Simulation summary

- Ni10Co5O16 (R-3m, #166): r²SCANh calculated minimum direct band gap 2.51 eV, density ρ 6.61 g/cm3, energy above the lowest-energy combination of other phases 40 meV per atom
- GaSb2 (R3m, #160): HSE calculated minimum direct band gap 0.52 eV
- Ba5Ag2(TeO6)(PO4)2 (R-3m, #166): HSE calculated minimum direct band gap 3.50 eV, calculated E_g (with SOC) 3.45 eV
- NaTlIn2Se4 (R-3m, #166): HSE calculated minimum direct band gap 1.74 eV, calculated E_g (with SOC) 1.01 eV
- LaNb3O9 (P63/m, #176): HSE calculated minimum direct band gap 5.06 eV
- ordered BeGe0.5Si0.5As2 (Pc, #7): HSE calculated minimum direct band gap 1.46 eV
- LaH3 (Pm-3m, #221): HSE calculated minimum direct band gap 3.36 eV, density ρ 2.38 g/cm3; vs experimental value: LaH3 (Fm-3m): optical gap 1.87 eV; LaH3 (cubic, Fm-3m): density 5.36 g/cm³ (298 K)
- CsCuS4 (P212121, #19): HSE calculated minimum direct band gap 2.97 eV, calculated E_g (with SOC) 2.93 eV, density ρ 3.22 g/cm3, energy above the lowest-energy combination of other phases -10 meV per atom
- BiOS (I4/mmm): HSE calculated minimum direct band gap 1.77 eV
- Sb2S3 (P-3m1, #164): HSE06+D3 calculated minimum direct band gap 0.72 eV, calculated E_g (with SOC) 0.62 eV, density ρ 4.80 g/cm3, energy above the lowest-energy combination of other phases 93 meV per atom; vs experimental value: Sb2S3 (Pnma): smallest direct gap 1.72 eV (single crystal, optical absorption), band gap 1.7 eV (0 K); Sb2S3 (orthorhombic, Pnma): density 4.6 g/cm³
- K2Cu2HfTe4 (C222, #21): HSE calculated minimum direct band gap 2.18 eV
- Hf3TiGe7TcF32 (P1): HSE calculated minimum direct band gap 3.24 eV
- Bi(TeO3)I (P21/c, #14): HSE calculated minimum direct band gap 3.38 eV, calculated E_g (with SOC) 2.84 eV
- Mg4InPTe4 (P21, #4): HSE calculated minimum direct band gap 2.59 eV, density ρ 3.92 g/cm3, energy above the lowest-energy combination of other phases 38 meV per atom
- ZnBe3Te4 (P-4m2, #115): HSE calculated minimum direct band gap 2.65 eV, calculated E_g (with SOC) 2.35 eV
- Ti3Te2O12 (P321): HSE calculated minimum direct band gap 3.70 eV, calculated E_g (with SOC) 3.69 eV
- NiPtP4 (P21/c): HSE calculated minimum direct band gap 0.89 eV, calculated E_g (with SOC) 0.29 eV
- NiWO4 (P2/c): HSE calculated minimum direct band gap 4.03 eV, calculated E_g (with SOC) 3.90 eV; vs experimental value: band gap 3.0 eV (monoclinic wolframite, powder, 300 K, optical absorption); NiWO4 (P2/c): smallest direct gap 3.0 eV (nanostructure, UV-Vis-NIR absorbance)
- RbNaCaLu4O8 (P2/c): HSE calculated minimum direct band gap 5.44 eV
- ordered ZnTe0.8Se0.2 (P3m1, #156): r²SCAN+rVV10 calculated minimum direct band gap 1.03 eV
- YAl3N4 (Pmc21): HSE calculated minimum direct band gap 3.91 eV, calculated E_g (with SOC) 3.79 eV
- K3Mn2H2Cl5 (Immm, #71): HSE calculated minimum direct band gap 4.51 eV
- Ga2SbAs (Pmc21): HSE calculated minimum direct band gap 0.64 eV, calculated E_g (with SOC) 0.49 eV; vs experimental value: GaAs0.5Sb0.5 (alloy, F-43m): band gap 0.81 eV
- CaV3O8 (C2/m, #12): HSE calculated minimum direct band gap 2.65 eV, density ρ 3.31 g/cm3, energy above the lowest-energy combination of other phases 18 meV per atom
- DyTaO4 (P2/c, #13): HSE (remark: 4f levels left out) calculated minimum direct band gap 6.12 eV
- La3BiTe3 (R3c): HSE calculated minimum direct band gap 0.84 eV, calculated E_g (with SOC) 0.56 eV
- LaCdAsO (R-3m, #166): HSE calculated minimum direct band gap 1.74 eV, calculated E_g (with SOC) 1.53 eV
- AgZn2AlSe4 (I-4, #82): HSE06+D3 calculated minimum direct band gap 2.22 eV, calculated E_g (with SOC) 2.12 eV, density ρ 5.27 g/cm3, energy above the lowest-energy combination of other phases 20 meV per atom
- AgCuGa2O4 (P-6m2): HSE calculated minimum direct band gap 3.01 eV, calculated E_g (with SOC) 1.63 eV
- ordered Hg0.25Cd0.75O (I-42m, #121): r²SCANh calculated minimum direct band gap 0.22 eV, density ρ 7.57 g/cm3, energy above the lowest-energy combination of other phases 126 meV per atom
- CoVO4 (Cmcm, #63): r²SCANh calculated minimum direct band gap 2.62 eV, density ρ 4.58 g/cm3, energy above the lowest-energy combination of other phases 24 meV per atom
- CuV2O6 (I-42d, #122): HSE calculated minimum direct band gap 3.63 eV, density ρ 3.33 g/cm3, energy above the lowest-energy combination of other phases 26 meV per atom